| compound | symmetry | system | observed | method | remark | result |
|---|---|---|---|---|---|---|
| Pb2TiMoO6 | Fm-3m, #225 | - | - | DFT (PBEsol) | - | volume 12.4 Å^3/atom |
| GeS2O6 | P2_1/c, #14 | - | - | DFT (PBE) | without LO-TO splitting | highest Γ-point phonon frequency 934 cm^-1 |
| Co4Ni4Si3Ge | Pm | - | - | DFT (PBEsol) | doubtful: it includes the strain energy of another functional's geometry | formation energy from the elements -0.48 eV per atom |
| In2GaAlO6 | Cm | +2.4% uniaxial strain along [100] | - | DFT (PBE) | - | volume 12.2 Å^3/atom |
| LiNbO3 | P21/c | -3% uniaxial strain along [010] | unstrained LiNbO3 (R3c): band gap 4.0 eV (approximate) | DFT (PBEsol) | - | calculated electronic band gap 3.42 eV |
| Y5Pd2Bi | I4/mcm, #140 | - | - | PET-OMat-S (machine-learned potential) | - | formation energy from the elements -0.71 eV per atom |
| AlInO3 | R-3c, #167 | - | - | r2SCAN meta-GGA | - | effective mass of electrons 0.29 mₑ |
| iron | Fm-3m, #225 | - | Fe (Im-3m): Poisson's ratio 0.29 (polycrystal, 295 K), longitudinal speed of sound 5.85 km/s (293 K, isotropic solid), Debye temperature 467 K (bulk Fe, approximate value); Fe (bcc, Im-3m): transverse speed of sound 3226 m/s (polycrystal) | DFT (PBEsol) | doubtful | elastic tensor component C44 272.6 GPa; ν (Hill average) 0.248; longitudinal sound speed in the polycrystalline material 7.877 km/s; transverse acoustic velocity v_T in polycrystalline form 4.562 km/s; θ_D from elastic constants 699.7 K |
| ordered Mg0.5Zn0.5O | P3m1, #156 | (0001) biaxial strain, ε = -1% | - | PBE+D3 | - | volume 12.0 Å^3/atom |
| ordered Cd0.25Mg0.75O | - | free-standing 2D crystal | - | DFT (PBEsol) | doubtful | ionization potential 4.93 eV |
| TiSi3O8 | C2/m, #12 | - | - | DFT (PBE) | - | volume 8.7 Å^3/atom |
| TaW2Mo | P2/m, #10 | [010] axis strained uniaxially by +1% | - | DFT (PBEsol) | - | average DOS within approximately ±0.2 eV of the Fermi level 0.378 states/eV per atom; average Fermi velocity 7.716 10⁵ m/s; strain energy 1.338 meV atom⁻¹; uniaxial normal stress (compression negative) 3.081 GPa |
| CsRbFCl | P4/mmm, #123 | - | - | PET-MAD-S 1.6 (machine-learned potential) | - | elastic tensor component C44 6.26 GPa; ν (Hill average) 0.275; longitudinal sound speed in the polycrystalline material 3.032 km/s; transverse acoustic velocity v_T in polycrystalline form 1.689 km/s; θ_D from elastic constants 172.4 K |
| β-silver bismuth selenide | - | +3.6% axial strain along [11-20] at fixed cross-section | - | DFT (PBEsol) | - | mean NN distance 2.834 Å; minimum first-shell distance around Se 2.791 Å; longest Se–neighbour distance in the first coordination sphere 2.985 Å |
| Cu6ZnBi | Pmm2, #25 | - | - | r2SCAN meta-GGA | - | crystal density 9.802 g/cm^3; mean NN distance 2.535 Å; lattice parameter along the a axis 4.218 Å; b lattice parameter 5.596 Å; c lattice constant 4.706 Å; average of the 12 shortest interatomic distances from the Zn site 2.650 Å |
| Sn2GeMgO4 | - | free-standing 2D crystal, +0.8% uniaxial strain along the shortest lattice vector | - | HSE06@PBE | doubtful | ionization potential 5.28 eV |
| zinc indium selenide | I-4, #82 | (001) biaxial strain, ε = -1% | unstrained ZnIn2Se4 (defect chalcopyrite, I-4): band gap 1.82 eV (photoelectric) | PBE+D3(BJ) | - | calculated electronic band gap 1.00 eV |
| FeNiO2 | P4/mmm, #123 | - | - | PET-OMat-S (machine-learned potential) | - | energy difference ΔE with respect to the R-3m ordered configuration 18.10 meV atom⁻¹ |
| Li4TaCo3O8 | R-3m, #166 | [0001] axis strained uniaxially by -3% | - | DFT (PBEsol) | - | average lateral strain 0.631 % |
| tin dioxide | I-4, #82 | - | SnO2 (rutile, P42/mnm): formation enthalpy -580 kJ/mol | MACE-MPA-0 (machine-learned potential) | - | formation energy from the elements -1.48 eV per atom |
| RbLiTa2O6 | R32 | at 20 GPa | - | GLLB-SC | - | orientationally averaged effective hole mass (harmonic average) 1.524 mₑ |
| ScGaMgO4 | R3m, #160 | (10-10) biaxial strain, ε = +3% | - | DFT (PBE) | - | volume 12.0 Å^3/atom |
| Ga4Al2P3As3 | P3m1, #156 | - | - | DFT (PBE) | - | B_0 71 GPa |
| Cr4ZnSiC2 | P-6m2 | -1.6% biaxial strain in the (0001) plane | - | r2SCAN meta-GGA | - | average DOS within approximately ±0.2 eV of the Fermi level 0.597 states/eV per atom |